Calculated properties

Rb3LuF6 (space group Fm-3m) by r2SCAN → magnetic moment 0.00 Bohr magnetons per atom
Re2B3 (space group P63/mmc) by PBE → shear modulus μ 254 GPa, Young's modulus 612 GPa
Sr2ZnN2 (space group No. 139) by PBE → ΔH_f -0.56 eV atom⁻¹
Na2Mn2CuP2Cl (space group P4/nmm) by r2SCAN+rVV10 → magnetic moment 0.00 Bohr magnetons per atom
Ge2H6BrCl (space group No. 26) by r2SCAN+D4 → volume per atom 16.9 Å3/atom
La4Y2Pb2C (space group No. 139) by r2SCAN+rVV10 → volume per atom 27.9 Å3/atom
Ba2Cd(CN)6 (space group No. 5) by r2SCAN → volume per atom 21.5 Å3/atom
BaNi2Ge2 (space group No. 139) by r2SCAN+rVV10 → volume per atom 19.9 Å3/atom
CoMn2F6 (space group No. 12) by r2SCAN+U → magnetic moment 0.78 Bohr magnetons per atom
Al3CrO6 (space group P-1) by r2SCAN+U → shear modulus μ 150.4 GPa, Young's modulus 376 GPa
TlCdI2Cl (space group No. 26) by r2SCAN+rVV10 → magnetic moment 0.00 Bohr magnetons per atom
MgMoB4 (space group P6/mmm) by r2SCAN → volume per atom 9.1 Å3/atom
layered perovskite Na2La2Ti3O10 by r2SCAN → volume per atom 12.4 Å3/atom; vs measured: volume 12.36 Å³/atom (diffraction)
Li3Mg2Zr2B2 (space group No. 187) by r2SCAN → volume per atom 18.5 Å3/atom
CoHfF6 (space group P-1) by r2SCAN+U → magnetic moment 0.38 Bohr magnetons per atom
cubic perovskite CsCdBr3 (space group Pm-3m) by r2SCAN → magnetic moment 0.00 Bohr magnetons per atom